DFT results

Rb2GeS3 (C2/m); r²SCAN; modulus of rigidity 5 GPa; E 15 GPa
Cs2MgF4 (I4/mmm, #139); r²SCAN; modulus of rigidity 19 GPa; E 48 GPa
Ti6SiC4 (Cmcm); r²SCAN; modulus of rigidity 149 GPa; E 359 GPa
GeO (P212121); r²SCAN; modulus of rigidity 19 GPa; E 47 GPa
hexagonal Ti5Si3; r²SCAN; modulus of rigidity 103 GPa; E 250 GPa; vs lab value: shear modulus 96 GPa (single crystal, Hill average of elastic constants measured by resonance), Young's modulus 225 GPa (Mn5Si3 type)
AlSiS (R-3m, #166); r²SCAN+rVV10; modulus of rigidity 27 GPa; E 66 GPa
ZrNb2C2 (C2/c, #15); GGA-PBEsol; modulus of rigidity 116 GPa; E 294 GPa
Zn3In2O6 (P1, #1); r²SCAN; modulus of rigidity 46 GPa; E 124 GPa
MgHgTe2 (Pmn2_1, #31); r²SCAN+rVV10; modulus of rigidity 13 GPa; E 35 GPa
Sr3Zr2O7 (I4/mmm, #139); r²SCAN; modulus of rigidity 80 GPa; E 202 GPa
CuMn2(PO4)3 (P-1, #2); r²SCAN+U; modulus of rigidity 47 GPa; E 119 GPa
K2LiGaF6 (Fm-3m, #225); r²SCAN; modulus of rigidity 31 GPa; E 79 GPa
Ca3Mg2Ni13 (R-3m, #166); r²SCAN; modulus of rigidity 60 GPa; E 154 GPa
ZnGa2SiAs4 (I-42m, #121); r²SCAN; modulus of rigidity 48 GPa; E 119 GPa
popovite (Cu5O2(AsO4)2); r²SCAN; modulus of rigidity 43 GPa; E 113 GPa
Er2Fe3Ga (R-3m, #166); r²SCAN; modulus of rigidity 59 GPa; E 147 GPa
Li5Cu2Fe5O12 (C2, #5); r²SCAN+U; modulus of rigidity 77 GPa; E 195 GPa
CuAl2AsSe2 (I-4m2, #119); r²SCAN; modulus of rigidity 35 GPa; E 90 GPa
CuSeO3 (P-1, #2); r²SCAN; modulus of rigidity 18 GPa; E 43 GPa
TiMnFe4 (F-43m, #216); r²SCAN; modulus of rigidity 86 GPa; E 218 GPa
Ge2TeSe (Pm, #6); r²SCAN+rVV10; modulus of rigidity 25 GPa; E 61 GPa
TaNbO4 (C2/m, #12); r²SCAN; modulus of rigidity 64 GPa; E 172 GPa
Hf2TiN (Immm); r²SCAN; modulus of rigidity 90 GPa; E 228 GPa
FeNi7 (P4/mmm, #123); r²SCAN; modulus of rigidity 104 GPa; E 269 GPa